Crystal, Symmetry, Case, Functional, Computed Eg (direct) [eV], measured
MgZnO2, "Pmmn, #59", -2% biaxial strain in the (010) plane, HSE06@PBE, 4.915, "MgZnO2 (alloy, P63mc): band gap = 4.5 eV (film)"
SnSrHf2O6, "Amm2, #38", -, PBE0@PBE, 5.265, -